| crystal | space group | case | observed | method | remark | result |
|---|---|---|---|---|---|---|
| W2C | P-31m | - | - | DFT (PBE) | - | density of states N(E) averaged over approximately EF ± 0.4 eV 0.562 states/eV per atom |
| PtTe2 | C2/m | - | PtTe2 (P-3m1): volume = 24.43 Å³/atom (diffraction) | PBE+D3(BJ) | - | volume per atom 24 Å3/atom |
| Ca3NSb | Pm-3m | - | - | HSE06@PBE | - | calculated E_gap 1.4 eV |
| Fe2NiNO | I4mm | (110) face, film 7.9 angstroms in thickness | - | PET-OMat-S (machine-learned potential) | - | specific surface energy 0.7 J/m² |
| Ga2SbBi | R3m | - | - | DFT-LDA | doubtful | density of states N(E) averaged over approximately EF ± 0.4 eV 0.092 states/eV per atom |
| B2NP | R3m | (11-20) surface, 5.8 Å film | - | LAK | doubtful: it includes the strain energy of another functional's geometry | specific surface energy -0.2 J/m² |
| InGaSSe | R3m | 2D sheet, 1 layer thick | - | PBE+D3(BJ) | - | average electron effective mass 0.20 m_0 |
| CuAl4 | Immm | neutral Al vacancy (next to 11 Al and 1 Cu), cell size N_atoms = 35 | - | DFT (PBEsol) | - | mean outward relaxation of the nearest neighbours around the defect -0.060 angstrom; maximum atomic displacement in the host lattice 0.123 angstrom |
| InSn | P4/mmm | (110) face, film 11.7 angstroms in thickness | - | DFT (PBEsol) | doubtful: it includes the strain energy of another functional's geometry | specific surface energy 0.6 J/m² |
| Au3Cu5Sn8 | P2/m | Pb substitutional on Sn (site 3 of 4), 1 of 16 replaced | - | r²SCAN+rVV10 | doubtful: it includes the strain energy of another functional's geometry | ΔE_sub 0.3 eV |
| Mo7CrN8 | Cm | O substituting for N (site 5 of 6), 1 in 16 | - | DFT (PBE) | - | density of states N(E) averaged over approximately EF ± 0.4 eV 0.420 states/eV per atom; degree of spin polarisation around EF 0.01 %; total spin moment per cell 0.424 μB; max. atomic spin moment ms 0.611 μB |
| CuAu-ordered InGaP2 | - | neutral In vacancy, 32-atom cell, μi = μi(pure element) | - | revPBE | doubtful: it includes the strain energy of another functional's geometry | E_f 3.1 eV |